Simulation summary

Formula; Symmetry; System; measured; Functional; Remark; Result
FeTi4Zr2As2; #38; -; -; PBEsol; -; electronic density of states near the Fermi level (within about 0.2 eV) 0.960 states/eV per atom
CaS2; #164; -; -; vdW-DF-C09; -; "electronic density of states near the Fermi level (within about 0.2 eV) 1.016 states/eV per atom; ⟨vF⟩ 2.410 10⁵ m/s; structural energy difference relative to the Pna21 form 639.2 meV per atom"
Co4Ga3Sn; R-3m; -; -; r2SCAN; -; "electronic density of states near the Fermi level (within about 0.2 eV) 0.379 states/eV per atom; spin polarisation in the vicinity of the Fermi level 20.74 %; polycrystalline shear modulus in the Voigt-Reuss-Hill approximation 69.34 GPa; Young's modulus (Voigt–Reuss–Hill average) 183.2 GPa; second-order elastic constant C11 283.6 GPa; second-order elastic constant C12 121.6 GPa"
ordered Zr0.5Ti2.5C2; #156; -; -; AM05; -; electronic density of states near the Fermi level (within about 0.2 eV) 0.315 states/eV per atom
IrY3; #63; at 4 GPa; -; TM; -; electronic density of states near the Fermi level (within about 0.2 eV) 1.085 states/eV per atom
BiGaSe4; #65; -; -; WC; -; electronic density of states near the Fermi level (within about 0.2 eV) 0.949 states/eV per atom
InCoMn2; #216; +3.6% biaxial strain in the (001) plane; -; WC; doubtful; "electronic density of states near the Fermi level (within about 0.2 eV) 0.711 states/eV per atom; ⟨vF⟩ 2.019 10⁵ m/s; spin polarisation in the vicinity of the Fermi level -7.26 %; highest spin moment of any atom 3.084 μB; magnetocrystalline anisotropy K per atom (K > 0 for an easy axis) -0.058 meV per atom; magnetocrystalline anisotropy constant K (K > 0 for an easy axis) -0.676 MJ/m³"
Nb8Si; #139; -; -; PBEsol; -; electronic density of states near the Fermi level (within about 0.2 eV) 0.950 states/eV per atom
CuFeSb; P4/nmm; -; ordered moment 1.5 μB (for Fe, neutron powder diffraction); LDA; -; "electronic density of states near the Fermi level (within about 0.2 eV) 0.623 states/eV per atom; spin polarisation in the vicinity of the Fermi level -24.92 %; highest spin moment of any atom 2.231 μB"
AlCo2Ge; #225; -; -; LDA; -; "electronic density of states near the Fermi level (within about 0.2 eV) 0.577 states/eV per atom; ⟨vF⟩ 3.563 10⁵ m/s; spin polarisation in the vicinity of the Fermi level 7.36 %; highest spin moment of any atom 0.530 μB"
MnInMgCl6; #149; -; -; HSE06; -; "electronic density of states near the Fermi level (within about 0.2 eV) 0.032 states/eV per atom; spin polarisation in the vicinity of the Fermi level -72.28 %; highest spin moment of any atom 4.533 μB"
TaHf2VSi4; #47; at 12 GPa; -; LDA; -; electronic density of states near the Fermi level (within about 0.2 eV) 0.473 states/eV per atom
MoSiO2; P3m1; at 1 GPa; -; r2SCAN; -; "electronic density of states near the Fermi level (within about 0.2 eV) 0.297 states/eV per atom; ⟨vF⟩ 5.924 10⁵ m/s"
Zr2Te; #194; on the lattice of Ti2Te; -; r²SCAN+SOC; -; electronic density of states near the Fermi level (within about 0.2 eV) 0.341 states/eV per atom
Co2Ga2Se5; P-3m1; on the lattice of Mn2Ga2Se5; -; HSE06; -; "electronic density of states near the Fermi level (within about 0.2 eV) 0.131 states/eV per atom; highest spin moment of any atom 1.482 μB"
Al2NAs; #51; -; -; BEEF-vdW; -; electronic density of states near the Fermi level (within about 0.2 eV) 0.020 states/eV per atom
AlPd6Ta; #123; +2% uniaxial strain along [001], other dimensions held; -; HSE06; -; electronic density of states near the Fermi level (within about 0.2 eV) 0.106 states/eV per atom
TiRu2Ni; P4/mmm; -; -; WC; -; "electronic density of states near the Fermi level (within about 0.2 eV) 1.000 states/eV per atom; ⟨vF⟩ 3.863 10⁵ m/s"
SnCu2Zr; #194; -2.4% biaxial strain in the (0001) plane; -; r2SCAN; -; "electronic density of states near the Fermi level (within about 0.2 eV) 0.149 states/eV per atom; strain energy 17.62 meV per atom; mean biaxial stress (tension positive) -6.990 GPa"
Co3Ge2S2; R-3m; +4.5% shear strain between [0001] and [1-100]; -; r2SCAN; -; "electronic density of states near the Fermi level (within about 0.2 eV) 0.311 states/eV per atom; spin polarisation in the vicinity of the Fermi level 87.96 %; highest spin moment of any atom 0.473 μB"
Al4CoCu2; #123; -; -; WC; -; electronic density of states near the Fermi level (within about 0.2 eV) 0.412 states/eV per atom
GaB4P5; #160; -1.5% biaxial strain in the (0001) plane; -; PBEsol; -; "electronic density of states near the Fermi level (within about 0.2 eV) 0.123 states/eV per atom; strain energy 6.169 meV per atom; mean biaxial stress (tension positive) -5.195 GPa"
BiCoTi3; #11; -; -; PBEsol; -; electronic density of states near the Fermi level (within about 0.2 eV) 1.165 states/eV per atom
NiTa7; #229; -; -; r2SCAN; -; electronic density of states near the Fermi level (within about 0.2 eV) 0.998 states/eV per atom
TaTi3C2Ge2; Pmm2; -0.8% uniaxial strain along [001]; -; PBEsol; doubtful: the average over energy may be far from the value at the Fermi level itself, and can even change the other way; electronic density of states near the Fermi level (within about 0.2 eV) 0.557 states/eV per atom
CoSc5; #12; +0.5% biaxial strain in the (001) plane; -; vdW-DF; -; electronic density of states near the Fermi level (within about 0.2 eV) 1.354 states/eV per atom
Ni2NbMg; #225; -; -; MN15-L; -; "electronic density of states near the Fermi level (within about 0.2 eV) 0.964 states/eV per atom; ⟨vF⟩ 2.811 10⁵ m/s"
TiTaNiCu2; P4/nmm; -1.2% biaxial strain in the (110) plane; -; r²SCAN+rVV10; -; electronic density of states near the Fermi level (within about 0.2 eV) 0.471 states/eV per atom
Zr2In; Cmcm; on the lattice of Ti2In; -; HSE06; -; electronic density of states near the Fermi level (within about 0.2 eV) 0.559 states/eV per atom
Mo5W4Nb; #123; -; -; SCAN+rVV10; doubtful; electronic density of states near the Fermi level (within about 0.2 eV) 0.570 states/eV per atom
ordered MnS0.5Se0.5; #141; on the lattice of Mg2SSe; -; PBEsol; -; "electronic density of states near the Fermi level (within about 0.2 eV) 0.487 states/eV per atom; spin polarisation in the vicinity of the Fermi level -1.16 %; highest spin moment of any atom 4.212 μB"
Cd3SnSSe3; #107; on the lattice of SnGe3SSe3; -; r2SCAN; -; electronic density of states near the Fermi level (within about 0.2 eV) 0.130 states/eV per atom